Simulation summary

r2SCAN+rVV10 gives MgGeN$_2$ in Pmc2$_1$ a volume of 11.6 Å³/atom.
r²SCAN gives BaI4 in Cm a volume of 47.6 Å³/atom.
PBEsol predicts that Ti$_5$ON$_4$ in I4/m has a volume of 9.3 Å³/atom.
r²SCAN predicts that NaIOF$_2$ in Cmcm has a volume of 17.6 Å³/atom.
HSE06 gives Li$_2$Ti$_6$O$_{13}$ in C2/m a volume of 12.3 Å³/atom. When it is measured, the volume is 12.32 Å³/atom (diffraction).
r²SCAN predicts that SrPt$_3$As in P4mm has a volume of 19.4 Å³/atom.
r2SCAN+rVV10 predicts that Zn$_2$AlSbSe$_2$ in P3m1 has a volume of 24.8 Å³/atom.
PBEsol gives CaNH in R3m a volume of 11.0 Å³/atom.
r2SCAN+rVV10 gives Cs$_2$P$_2$S$_6$ in Immm a volume of 29.4 Å³/atom.
r2SCAN+rVV10 predicts that HgZnCl$_4$ in I$\bar{4}$ has a volume of 26.2 Å³/atom.
r²SCAN predicts that LiRhSn4 in I4/mcm has a volume of 20.9 Å³/atom. In experiments on it, the volume is 20.55 Å³/atom (diffraction).
r²SCAN gives MgInAlS$_4$ in I$\bar{4}$ a volume of 24.1 Å³/atom.
r²SCAN gives Nb3SnH2 in P42/mmc a volume of 13.3 Å³/atom.
r²SCAN gives ZrRu3B in Pm-3m a volume of 13.8 Å³/atom.
PBEsol predicts that Li$_3$Au$_4$Sn in Im$\bar{3}$m has a volume of 16.1 Å³/atom.
r²SCAN gives CsSbI$_4$ in Cmcm a volume of 50.5 Å³/atom.
r²SCAN predicts that Li$_7$Ba$_2$Au in R3m has a volume of 29.0 Å³/atom.
vdW-DF-cx predicts that NaBaTeCl in P4/nmm has a volume of 31.7 Å³/atom.
PBEsol predicts that Li$_5$OBr$_3$ in Immm has a volume of 16.1 Å³/atom.
r²SCAN predicts that CuNbCl$_6$ in R3 has a volume of 24.9 Å³/atom.
r²SCAN predicts that VReO$_6$ in P1 has a volume of 13.0 Å³/atom.
HSE06 predicts that ZnBe4S5 in Cmc21 has a volume of 15.3 Å³/atom.
r²SCAN predicts that MgCN$_2$ in P6$_3$/mmc has a volume of 10.9 Å³/atom.
r2SCAN+rVV10 gives Rb$_2$LiCl$_3$ in P4/nmm a volume of 27.4 Å³/atom.